{"compound": "Mg4N", "space_group": "Pm-3m", "method": "SevenNet-l3i5 (machine-learned potential)", "GH [GPa]": 31.60, "E_VRH [GPa]": 81.98, "elastic constant C11 [GPa]": 113.7, "elastic constant C12 [GPa]": 44.25, "elastic constant C44 [GPa]": 29.66}
{"compound": "tetragonal bismuth oxysulfide", "space_group": "I4/mmm", "method": "PET-OMAD-S (machine-learned potential)", "remark": "doubtful: the cell is unstable against strain in DFT", "GH [GPa]": 16.75, "E_VRH [GPa]": 47.32, "elastic constant C11 [GPa]": 157.4, "elastic constant C12 [GPa]": 80.28, "elastic constant C13 [GPa]": 55.31, "elastic constant C33 [GPa]": 125.7}
{"compound": "trigonal Cd2HgZnS4", "space_group": "P3m1", "system": "ordering with P3m1 symmetry, 30% of pairs unlike", "method": "PET-OMat-S (machine-learned potential)", "GH [GPa]": 19.09, "E_VRH [GPa]": 51.27, "elastic constant C11 [GPa]": 78.82, "elastic constant C12 [GPa]": 43.85, "elastic constant C13 [GPa]": 36.55, "elastic constant C33 [GPa]": 99.53}
{"compound": "trigonal Hf4Al2CN", "space_group": "P-3m1", "method": "PET-OMat-S (machine-learned potential)", "GH [GPa]": 94.41, "E_VRH [GPa]": 231.8, "elastic constant C11 [GPa]": 264.3, "elastic constant C12 [GPa]": 66.93, "elastic constant C13 [GPa]": 90.87, "elastic constant C33 [GPa]": 249.3}
{"compound": "rhombohedral TaCrC2", "space_group": "R-3m", "method": "PET-OMat-S (machine-learned potential)", "GH [GPa]": 151.8, "E_VRH [GPa]": 373.4, "elastic constant C11 [GPa]": 440.9, "elastic constant C12 [GPa]": 141.7, "elastic constant C13 [GPa]": 130.6, "elastic constant C33 [GPa]": 386.8}
{"compound": "Hg2SeTe", "space_group": "P-4m2", "method": "DFT-PBE", "remark": "doubtful", "GH [GPa]": 11.15, "E_VRH [GPa]": 30.44, "elastic constant C11 [GPa]": 57.73, "elastic constant C12 [GPa]": 22.84, "elastic constant C13 [GPa]": 32.65, "elastic constant C33 [GPa]": 46.65}
{"compound": "hexagonal MgReN2", "space_group": "P63/mmc", "method": "PET-MAD-S 1.6 (machine-learned potential)", "GH [GPa]": 149.3, "E_VRH [GPa]": 364.2, "elastic constant C11 [GPa]": 456.0, "elastic constant C12 [GPa]": 248.5, "elastic constant C13 [GPa]": 41.54, "elastic constant C33 [GPa]": 416.7}
{"compound": "cubic VCoSi", "space_group": "F-43m", "method": "MACE-MPA-0 (machine-learned potential)", "GH [GPa]": 73.23, "E_VRH [GPa]": 195.0, "elastic constant C11 [GPa]": 286.5, "elastic constant C12 [GPa]": 146.4, "elastic constant C44 [GPa]": 75.43, "VRH Poisson's ratio": 0.332}
{"compound": "trigonal ordered Hf0.6Zr0.4Se2", "space_group": "P-3m1", "method": "PBE+D3(BJ)", "GH [GPa]": 27.00, "E_VRH [GPa]": 65.04, "elastic constant C11 [GPa]": 118.1, "elastic constant C12 [GPa]": 23.15, "elastic constant C13 [GPa]": 9.01, "elastic constant C33 [GPa]": 47.39}
{"compound": "trigonal ordered GaP0.5As0.5", "space_group": "P3m1", "system": "in the In2PAs lattice", "method": "GFN1-xTB (tight binding)", "GH [GPa]": 26.13, "E_VRH [GPa]": 59.68, "elastic constant C11 [GPa]": 65.94, "elastic constant C12 [GPa]": 12.32, "elastic constant C13 [GPa]": 6.75, "elastic constant C33 [GPa]": 66.53}
{"compound": "hexagonal Zr2Nb3N5", "space_group": "P-6m2", "method": "PET-OMat-S (machine-learned potential)", "GH [GPa]": 167.6, "E_VRH [GPa]": 416.6, "elastic constant C11 [GPa]": 482.9, "elastic constant C12 [GPa]": 145.8, "elastic constant C13 [GPa]": 139.6, "elastic constant C33 [GPa]": 631.1}
{"compound": "alpha-cesium tin triiodide", "method": "SevenNet-0+D3(BJ) (machine-learned potential)", "GH [GPa]": 7.41, "E_VRH [GPa]": 19.22, "elastic constant C11 [GPa]": 36.87, "elastic constant C12 [GPa]": 5.12, "elastic constant C44 [GPa]": 4.21, "VRH Poisson's ratio": 0.296}
{"compound": "tetragonal Ba3ZrPb2O9", "space_group": "P4/mmm", "method": "MACE-MPA-0 (machine-learned potential)", "GH [GPa]": 61.49, "E_VRH [GPa]": 156.1, "elastic constant C11 [GPa]": 212.1, "elastic constant C12 [GPa]": 62.38, "elastic constant C13 [GPa]": 63.09, "elastic constant C33 [GPa]": 215.1}
{"compound": "rhombohedral Na2MnV3O8", "space_group": "R3", "method": "SevenNet-0 (machine-learned potential)", "remark": "not the ground state", "GH [GPa]": 30.53, "E_VRH [GPa]": 82.72, "VRH Poisson's ratio": 0.355, "vL (polycrystal) [km/s]": 5.980, "aggregate shear-wave velocity VS [km/s]": 2.838, "θD from the mean sound velocity [K]": 415.9}
{"compound": "hexagonal MnFeGe2", "space_group": "P6/mmm", "method": "PET-OMat-S (machine-learned potential)", "GH [GPa]": 82.94, "E_VRH [GPa]": 205.4, "elastic constant C11 [GPa]": 257.0, "elastic constant C12 [GPa]": 95.69, "elastic constant C13 [GPa]": 54.80, "elastic constant C33 [GPa]": 255.4}
{"compound": "trigonal Hg4SSe2Te", "space_group": "P3m1", "method": "Stillinger-Weber (force field)", "GH [GPa]": 17.26, "E_VRH [GPa]": 46.52, "elastic constant C11 [GPa]": 72.61, "elastic constant C12 [GPa]": 40.00, "elastic constant C13 [GPa]": 37.73, "elastic constant C33 [GPa]": 82.33}
{"compound": "monoclinic HfNbTi2O8", "space_group": "P2", "method": "MACE-MPA-0 (machine-learned potential)", "GH [GPa]": 35.44, "E_VRH [GPa]": 98.66, "VRH Poisson's ratio": 0.392, "vL (polycrystal) [km/s]": 6.126, "aggregate shear-wave velocity VS [km/s]": 2.582, "θD from the mean sound velocity [K]": 370.8}
{"compound": "orthorhombic Y3CuAg2Mg3", "space_group": "Amm2", "method": "PET-OMAD-S (machine-learned potential)", "GH [GPa]": 20.37, "E_VRH [GPa]": 54.29, "VRH Poisson's ratio": 0.333, "vL (polycrystal) [km/s]": 3.950, "aggregate shear-wave velocity VS [km/s]": 1.979, "θD from the mean sound velocity [K]": 236.0}
{"compound": "cubic TmNiP", "space_group": "F-43m", "method": "PET-OMat-S (machine-learned potential)", "GH [GPa]": 57.93, "E_VRH [GPa]": 150.2, "elastic constant C11 [GPa]": 223.7, "elastic constant C12 [GPa]": 72.61, "elastic constant C44 [GPa]": 48.45, "VRH Poisson's ratio": 0.296}
{"compound": "cubic ordered GaSb0.75P0.25", "space_group": "P-43m", "method": "SevenNet-0 (machine-learned potential)", "GH [GPa]": 15.99, "E_VRH [GPa]": 42.90, "elastic constant C11 [GPa]": 61.25, "elastic constant C12 [GPa]": 36.95, "elastic constant C44 [GPa]": 19.22, "VRH Poisson's ratio": 0.341}
{"compound": "rhombohedral ordered Hf0.8Zr0.2N", "space_group": "R-3m", "method": "PET-OMat-S (machine-learned potential)", "GH [GPa]": 135.1, "E_VRH [GPa]": 343.0, "elastic constant C11 [GPa]": 419.3, "elastic constant C12 [GPa]": 150.2, "elastic constant C13 [GPa]": 178.2, "elastic constant C33 [GPa]": 385.0}
{"compound": "Hf2Fe4InAs", "space_group": "R-3m", "method": "MACE-MPA-0 (machine-learned potential)", "GH [GPa]": 55.62, "E_VRH [GPa]": 146.5, "elastic constant C11 [GPa]": 214.0, "elastic constant C12 [GPa]": 100.2, "elastic constant C13 [GPa]": 80.70, "elastic constant C33 [GPa]": 249.1}
{"compound": "InGaP2", "space_group": "P-4m2", "system": "on the lattice of InGaAs2", "method": "DFT-PBEsol", "remark": "doubtful", "GH [GPa]": 36.38, "E_VRH [GPa]": 83.43, "elastic constant C11 [GPa]": 92.79, "elastic constant C12 [GPa]": 4.38, "elastic constant C13 [GPa]": 21.08, "elastic constant C33 [GPa]": 75.46}
{"compound": "fcc molybdenum", "method": "EAM (force field)", "remark": "doubtful: the cell is unstable against strain in DFT", "GH [GPa]": 53.41, "E_VRH [GPa]": 141.4, "elastic constant C11 [GPa]": 174.8, "elastic constant C12 [GPa]": 113.8, "elastic constant C44 [GPa]": 77.71, "VRH Poisson's ratio": 0.324, "experiment": "Mo (bcc, Im-3m): shear modulus = 125.6 GPa (polycrystal, 298 K), Young's modulus = 317 GPa (293 K), Poisson's ratio = 0.32 (298 K)"}
{"compound": "monoclinic FeCo2PtB4", "space_group": "Pm", "method": "PET-OMat-S (machine-learned potential)", "GH [GPa]": 108.0, "E_VRH [GPa]": 287.5}
{"compound": "tetragonal Sc2GaN3", "space_group": "P4/mmm", "method": "PET-MAD-S 1.6 (machine-learned potential)", "GH [GPa]": 152.1, "E_VRH [GPa]": 365.5, "elastic constant C11 [GPa]": 426.6, "elastic constant C12 [GPa]": 59.88, "elastic constant C13 [GPa]": 124.2, "elastic constant C33 [GPa]": 367.4}
{"compound": "B2 YZn", "space_group": "Pm-3m", "method": "PET-OMAD-S (machine-learned potential)", "GH [GPa]": 30.30, "E_VRH [GPa]": 77.68, "elastic constant C11 [GPa]": 83.12, "elastic constant C12 [GPa]": 47.38, "elastic constant C44 [GPa]": 43.16, "VRH Poisson's ratio": 0.282, "experiment": "C11 = 99.7 GPa (single crystal, single-crystal measurement), C12 = 46.5 GPa (single crystal, single-crystal measurement), C44 = 47.3 GPa (single crystal, single-crystal measurement)"}
{"compound": "trigonal GaAl2P2Sb", "space_group": "P3m1", "method": "DFT-PBEsol", "GH [GPa]": 36.46, "E_VRH [GPa]": 93.15, "elastic constant C11 [GPa]": 120.9, "elastic constant C12 [GPa]": 46.30, "elastic constant C13 [GPa]": 37.08, "elastic constant C33 [GPa]": 145.5}
{"compound": "Ca4Bi2O", "space_group": "I4/mmm", "method": "DFT-r2SCAN", "GH [GPa]": 33.87, "E_VRH [GPa]": 82.78, "elastic constant C11 [GPa]": 102.6, "elastic constant C12 [GPa]": 24.34, "elastic constant C13 [GPa]": 26.67}
{"compound": "LiScS2", "space_group": "R-3m", "method": "DFT-PBE", "GH [GPa]": 37.07, "E_VRH [GPa]": 90.88, "elastic constant C11 [GPa]": 131.7, "elastic constant C12 [GPa]": 32.09, "elastic constant C13 [GPa]": 23.05}
{"compound": "NbFeSb", "space_group": "F-43m", "method": "PBE+U", "GH [GPa]": 78.83, "E_VRH [GPa]": 204.4, "elastic constant C11 [GPa]": 316.8, "elastic constant C12 [GPa]": 92.78, "elastic constant C44 [GPa]": 62.12}
{"compound": "rhombohedral YInB2N4", "space_group": "R3m", "method": "PET-OMAD-S+D3(BJ) (machine-learned potential)", "GH [GPa]": 57.88, "E_VRH [GPa]": 142.8, "elastic constant C11 [GPa]": 311.9, "elastic constant C12 [GPa]": 80.68, "elastic constant C13 [GPa]": 21.79, "elastic constant C33 [GPa]": 90.79}